Calculated properties

Formula  Space group  System  Method  Theoretical direct band gap [eV]  lab value
Ba$_{5}$Nb$_{4}$O$_{15}$  P-3m1  r²SCAN-relaxed geometry  B3LYP  4.55  smallest direct gap = 3.9 eV (powder, diffuse reflectance)